First-principles data

PW91 gives B20 MnSi a density of states within about 0.2 eV of the Fermi level of 0.625 states/eV per atom, a spin polarisation near the Fermi level of -49.39 % and a largest spin moment on one atom of 0.979 μB. In the lab, it shows an ordered moment of 0.4 μB (cubic B20, for Mn, helimagnetic ordered state).
PBEsol gives cadmium on the aluminum site (Cd_Al) (site 1 of 2) in Al2AsGa2Sb3 in R3m, rhombohedral (1/8 substitution) a density of states within about 0.4 eV of the Fermi level of 0.122 states/eV per atom.
optB88-vdW predicts that indium on the tin site (In_Sn) in ordered Sn0.5Ge0.5Te in Cm, monoclinic (1/9 substitution) (remark: doubtful: the cells may differ in a second way, such as a distortion that only some of them made, so their differences needn't come from the stated change) has a substitution energy of 0.0 eV.
PBEsol gives AgAl2Cu(110) in P4mm, tetragonal (slab thickness = 9.9 Å) a mean distance to the nearest neighbour of 2.629 Å, a distance between the film's outermost nuclei of 8.191 Å and a shortest distance between two atoms of 2.441 Å.
r2SCAN+D3(BJ) gives arsenic on the germanium site (As_Ge) (site 1 of 3) in Ge6SiSn5 in P31m, trigonal (1/18 substitution) a calculated gap between filled and empty levels of 0.000 eV.
PBE+D3(BJ) gives a sheet of ordered InSe0.5S0.5 in P-3m1, trigonal (1L) (remark: doubtful) an ionization potential of 6.3 eV.
B3LYP gives CrCuS2 in R3m, rhombohedral (with +3% equibiaxial strain applied parallel to (0001)) (remark: doubtful) a calculated widest gap near the Fermi level of 1.679 eV and a calculated gap between filled and empty levels of 1.679 eV. When CrCuS2 (R3m) is measured, the band gap is 0.83 eV (nanostructure, UV-vis-NIR absorption).
PBEsol predicts that Cu3InY4 in Im-3m, cubic has a transverse speed of sound in a polycrystal of 2.455 km/s and an elastic Debye temperature of 291.4 K.
PBEsol predicts that AgFeO2 in R-3m has a density of states within about 0.4 eV of the Fermi level of 0.666 states/eV per atom, a spin polarisation near the Fermi level of -81.56 % and a largest spin moment on one atom of 1.004 μB.
WC gives Ta substituting for Hf in LiYHfZr in P3m1 (25% Ta) a density of states within about 0.4 eV of the Fermi level of 1.057 states/eV per atom.
LDA gives Co in Fm-3m a calculated band gap of 0.0 eV. Measurements on it find a band gap of 0 eV (A1, metallic, no gap).
PET-OMAD-S (machine-learned potential) gives C6Ta5W in Cmmm, orthorhombic (remark: without LO-TO splitting) a highest zone-center phonon frequency of 663 cm⁻¹.
PBE gives neutral antisite lanthanum on the niobium sublattice (La_Nb) (site 2 of 2) in LaNb2O8Y in C2, monoclinic (supercell size: 24 atoms) a mean outward shift of the defect site's first shell of neighbours of 0.416 Å and a largest shift of a host atom of 0.523 Å.
PBE gives zinc-blende CdS in F-43m, cubic a calculated band gap of 1.1 eV. In the lab, it shows a band gap of 2.42 eV (sphalerite, 298 K).
PBE gives BiO8Si2Ta(100) in I-4m2, tetragonal (slab thickness = 10.3 Å) a mean distance to the nearest neighbour of 1.736 Å, a distance between the film's outermost nuclei of 9.237 Å and a shortest distance between two atoms of 1.605 Å.
PBE gives Ge6SSe6Sn2Te in Cm, monoclinic a hole mass (harmonic mean over directions) of 0.428 m_e.
PBE gives MgCd3Se2Te2 in P3m1 a mean electron effective mass of 0.08 electron masses.
mBJ predicts that C substituting for N (site 1 of 2) in beta-Si3N4 in P63/m (1 in 16) has a net spin moment of the cell of 1 μB and a largest spin moment on one atom of 0.410 μB.
PET-OMat-S (machine-learned potential) gives LiSSbSe in Cc, monoclinic a formation energy of -0.7 eV per atom.
optB88-vdW predicts that silver on the nickel site (Ag_Ni) in Ge2Hf2NiPt in P-4m2, tetragonal (1/4 substitution) (remark: doubtful) has a net spin moment of the cell of 0.185 μB and a largest spin moment on one atom of 0.017 μB.
PBE gives HgMg2Te4Zn(11-20) in R3m, rhombohedral (slab thickness = 9.1 Å) a surface energy of 0.2 J/m².
r2SCAN gives La substituting for Y (site 2 of 2) in Y2TaNbO8 in C2 (1 in 4) a lattice constant a of 7.102 Å, a lattice constant b of 11.11 Å, a lattice constant c of 5.105 Å, a mean distance from the doped site to its 8 nearest neighbours of 2.461 Å and a change in volume per atom of 3.103 %.
PET-OMat-S (machine-learned potential) gives ordered TiSi0.5Ge0.5 in P-6m2, hexagonal a shear modulus (Hill average) of 36.92 GPa, a Young's modulus (Hill average) of 98.53 GPa, an elastic constant C11 of 107.3 GPa, an elastic constant C12 of 77.55 GPa, an elastic constant C13 of 106.2 GPa and an elastic constant C33 of 182.7 GPa.
r2SCAN+D3(BJ) gives a sheet of 2H-SSeW (2-layer-thick film) (remark: doubtful) an electron affinity of 3.4 eV.
PBE predicts that O6RuSr2Zr in I4/m, tetragonal has a density of states within about 0.4 eV of the Fermi level of 0.279 states/eV per atom, a spin polarisation near the Fermi level of -69.89 % and a largest spin moment on one atom of 1.415 μB.
PBE predicts that a neutral missing magnesium atom (v_Mg) in In3MgPt2 in R3m, rhombohedral (supercell size: 24 atoms) has a density of states within about 0.4 eV of the Fermi level of 0.419 states/eV per atom.
PBE gives MnP-type PdSi(010) in Pnma, orthorhombic (slab thickness = 3.5 Å) (remark: doubtful: it includes the strain energy of another functional's geometry) a surface energy of 1.4 J/m².
PBEsol gives the (001) surface of rock-salt MgS in Fm-3m (13.1 Å film) (remark: doubtful: it includes the strain energy of another functional's geometry) a surface energy of 0.5 J/m².
HSE06 gives a sheet of GeS2Sb2Te2 in R3m, rhombohedral (1L) a calculated smallest direct gap of 1.030 eV.
PBE predicts that SnSb in P4/mmm has a formation energy of 0.0 eV per atom.
PBEsol gives a neutral nitrogen interstitial (N_i) in rock-salt NZr in Fm-3m, cubic (32-site supercell, μ_Zr at the Zr-rich limit) a formation energy of 6.9 eV.
r2SCAN gives a neutral missing silicon atom (v_Si) (site 2 of 2) in ordered Ge0.25Si0.75O2 in Cmmm, orthorhombic (supercell size: 24 atoms) a net spin moment of the cell of 3.968 μB and a largest spin moment on one atom of 0.556 μB.